Computed values

| crystal | space group | case | method | remark | result | measured |
|---|---|---|---|---|---|---|
| orthorhombic Al₂HfO₆Sr | Imm2 | ε_biax = -1.6% in the (001) plane | GGA-PBE | - | mean electron mass 1.18 electron masses | - |
| tetragonal PbTiO3 | P4mm | - | LDA | without LO-TO splitting | top optical phonon 659 cm⁻¹ | highest zone-centre phonon 794 cm⁻¹ (tetragonal, single crystal, A1(LO3) mode, Raman) |
| LiAlSn2As4 | I-4 | at 3 GPa | GLLB-SC | - | calculated band gap 1.41 eV | - |
| cubic Ag₆Cl₈Mg | Fm3̄m | - | GGA-PBEsol | - | lowest optical phonon at the zone centre (negative if imaginary) 32.04 cm⁻¹ | - |
| hexagonal CsInO₂ | P6₃/mmc | at 4 GPa | GGA-PBEsol | - | lattice constant a 3.376 Å; lattice constant c 13.02 Å; density 7.226 g/cm³; mean distance to the nearest neighbour 2.404 Å; shortest distance from Cs to its first shell of neighbours 2.911 Å; longest distance from Cs to its first shell of neighbours 2.911 Å | - |
| vacancy-ordered double perovskite rubidium hexachloroplatinate | - | - | GGA-PBEsol | - | calculated band gap 1.80 eV | - |
| trigonal CdS₃Zn₂ | P3m1 | ε_biax = -1.6% in the (0001) plane | HSE06@PBE | - | calculated smallest direct gap 2.461 eV | - |
| trigonal As₂Ga₃InSb₂ | P3m1 | ε_biax = +1.6% in the (0001) plane | AM05 | - | calculated band gap 0.00 eV | - |
| Ce2HfO6 | P-3m1 | - | GGA-PBEsol | - | volume 12.2 Å³ per atom | - |
| In2PSb | P3m1 | - | optB88-vdW | - | energy of formation -0.10 eV per atom | - |
| trigonal C₃Ge₃Pb₂Si₄ | P3m1 | using the Sn₂Si₄C₃Ge₃ cell parameters | optB88-vdW | - | density of states within about 0.4 eV of the Fermi level 0.247 states/eV per atom | - |
| Hf2CN | R-3m | -1% biaxial strain in the (0001) plane | LAK | - | density of states within about 0.2 eV of the Fermi level 0.201 states/eV per atom; mean Fermi velocity 9.793 10⁵ m/s | - |
| altaite (lead telluride) | - | biaxially strained by +2% in the (001) plane, cell otherwise fixed | GW (G0W0@PBEsol) | - | calculated band gap 1.10 eV | unstrained PbTe (rock salt, Fm-3m): band gap 0.19 eV (4 K, earlier experiment) |
| tetragonal aluminum thiophosphate (AlPS₄) | P4̄2c | ε_biax = +1.6% in the (001) plane | PBE+D3(BJ) | without LO-TO splitting | top optical phonon 575 cm⁻¹ | - |
| monoclinic Al₆Ta₅Ti | P2/m | at 12 GPa | GGA-PBE | - | volume 15.6 Å³ per atom | - |
| trigonal ordered Si₀.₅Ge₀.₅ | P3m1 | at 3 GPa | PET-OMAD-S (machine-learned potential) | without LO-TO splitting | top optical phonon 494 cm⁻¹ | Si0.5Ge0.5 (diamond-type random alloy, Fd-3m): highest zone-centre phonon 490 cm⁻¹ (film, 300 K, Raman scattering) |